rock-salt ZrC (Fm-3m)
functional: rSCAN
volume: 13.0 Å³/atom
experiment: volume = 12.98 Å³/atom (298 K, diffraction)

lutetium orthoniobate (P-4m2), at p = 16 GPa
functional: PW91
remark: doubtful
mean electron effective mass: 0.56 m_e

Sr2ZrTiO6 (P4/mbm)
functional: PBEsol
volume: 12.7 Å³/atom

HfNbN2 (Imma), at p = 10 GPa
functional: PBEsol
density of states within about 0.4 eV of the Fermi level: 0.351 states/eV per atom

Ni3Ag3Sn2 (Pmm2), +1% biaxial strain in the (010) plane, other dimensions held
functional: PBEsol
mean distance to the nearest neighbour: 2.716 Å
shortest distance from Ni to its first shell of neighbours: 2.639 Å
longest distance from Ni to its first shell of neighbours: 3.031 Å

chromium diselenide, ultrathin sheet, +1% in-plane uniaxial strain perpendicular to the shortest lattice vector
functional: LDA (VWN)
density of states within about 0.2 eV of the Fermi level: 0.869 states/eV per atom
spin polarisation near the Fermi level: 88.62 %
largest spin moment on one atom: 2.309 μB

ordered GeSe0.75Te0.25 (Pm)
functional: SCAN
hole mass (harmonic mean over directions): 0.374 m_e

WTiO4 (Pnc2)
functional: PET-OMAD-S (machine-learned potential)
remark: without LO-TO splitting
highest zone-center phonon frequency: 707 cm-1

SnPt2S6 (P-31m), -2% biaxial strain parallel to (0001)
functional: LDA
calculated band gap: 1.05 eV

TiVO4 (I-4m2), started as Pmn21
functional: PBEsol
volume: 10.9 Å³/atom

Pb4GeSeTe4 (R3m)
functional: PBEsol
formation energy: -0.33 eV/atom

Hf6TaB7 (C2/m)
functional: PBE
density: 11.41 g/cm³
mean distance to the nearest neighbour: 2.374 Å
lattice constant a: 11.24 Å
lattice constant b: 3.390 Å
lattice constant c: 10.18 Å
β of the conventional cell: 95.61 °

dicopper oxide (R-3m), [1-100] axis strained uniaxially by -1.2%
functional: PBEsol
calculated smallest direct gap: 1.137 eV
experiment: unstrained Cu2O (Pn-3m): band gap = 2.2 eV (direct)

L12 Ag3In, +1.5% biaxial (110) strain at constant perpendicular cell length
functional: PBE
calculated band gap: 0.00 eV

ZrSi5Ge6 (P3m1)
functional: PET-MAD-S 1.6 (machine-learned potential)
volume: 22.5 Å³/atom

Sc2Bi2As3Br3 (C2/m), on the lattice of Sc2Bi2As3I3
functional: LDA
density of states within about 0.2 eV of the Fermi level: 0.139 states/eV per atom

Na2TaNbO6 (Pmm2)
functional: LAK
calculated band gap: 2.83 eV

anti-Ruddlesden-Popper Ba4Sb2O (I4/mmm)
functional: MACE-MPA-0 (machine-learned potential)
volume: 37.2 Å³/atom
experiment: volume = 33.55 Å³/atom (diffraction)

Co3Al4 (C2/m)
functional: LDA
remark: doubtful: it includes the strain energy of another functional's geometry
formation energy: -0.50 eV/atom

ordered Zr0.5Ti0.5Se2 (P-3m1)
functional: PBE
density of states within about 0.4 eV of the Fermi level: 0.265 states/eV per atom

In2GaAs3 (I-4m2), -2.4% biaxial (001) strain at constant perpendicular cell length
functional: PBE
calculated band gap: 0.00 eV

BiGaO3 (P63/mmc)
functional: vdW-DF2
mean electron effective mass: 0.34 m_e

YGa2AlN4 (P-42m)
functional: PET-MAD-S 1.6 (machine-learned potential)
remark: without LO-TO splitting
highest zone-center phonon frequency: 724 cm-1

InGaPAs (Pmm2), -0.75% biaxial strain parallel to (001)
functional: PBE
remark: without LO-TO splitting
highest zone-center phonon frequency: 310 cm-1

arsenic(III) selenide, ultrathin sheet
functional: HSE06@PBE
ionization energy: 5.61 eV

YbPbTe2 (R-3m)
functional: TPSS
remark: doubtful: it includes the strain energy of another functional's geometry
formation energy: -1.06 eV/atom

Al3NP2 (P3m1)
functional: r2SCAN
lattice constant a: 3.609 Å
lattice constant c: 8.958 Å
density: 2.578 g/cm³
mean distance to the nearest neighbour: 2.129 Å

vanadium(III) oxide bromide, ultrathin sheet, isotropic in-plane strain of +2%
functional: r2SCAN
ionization energy: 5.67 eV

LaY2AlO6 (P3m1), at the lattice parameters of LaY2ScO6
functional: PBEsol
mean distance to the nearest neighbour: 2.197 Å
mean distance from the Al site to its 4 nearest neighbours: 2.057 Å

Ta3NbO10 (Pm), +4.5% shear strain between [100] and [010]
functional: HSE06@PBE
calculated smallest direct gap: 4.596 eV

MnSbS3 (R-3), -1.6% biaxial strain parallel to (0001)
functional: vdW-DF-C09
net magnetic moment: 0.00 μB/atom

calcite-type vanadium(III) borate (R-3c), +0.5% biaxial strain parallel to (0001)
functional: PBE
strain normal to the (0001) plane: -0.510 %